Simulation summary

compound	space group	method	remark	volume [Å³ per atom]	experimental value
iron(II) oxide	P4₂/mmc	PET-OMat-S (machine-learned potential)	not the ground state	12.8	FeO (R-3m): volume 10.05 Å³/atom (10 K, diffraction)
full-Heusler Ru₂CrSi	-	DFT (PBEsol)	not the ground state	12.5	-
indium(I) chloride	Cmcm	DFT (PBE)	-	31.3	InCl (P213): volume 29.56 Å³/atom (diffraction)
Li₅PCl₂	P2/m	DFT (PBE)	-	18.4	-